{"formula": "β-germanium(II) telluride", "xc": "HSE03", "calculated smallest valence-to-conduction band gap at the same k-point [eV]": 0.267}
{"formula": "K2PdC2", "sg": "P-3m1", "case": "+2.4% uniaxial strain along [0001], other dimensions held", "xc": "vdW-DF-cx", "calculated smallest valence-to-conduction band gap at the same k-point [eV]": 1.670, "expt.": "unstrained K2PdC2 (P-3m1): smallest direct gap = 2.55 eV (powder, diffuse reflectance)"}
{"formula": "Rb3Au3Sb2", "sg": "R-3m", "case": "-2.25% uniaxial strain along [0001], other dimensions held", "xc": "HSE06@PBE", "calculated smallest valence-to-conduction band gap at the same k-point [eV]": 1.616}
{"formula": "cubic SrF2", "sg": "Fm-3m", "case": "-0.8% biaxial strain in the (110) plane", "xc": "r²SCAN", "calculated smallest valence-to-conduction band gap at the same k-point [eV]": 7.753}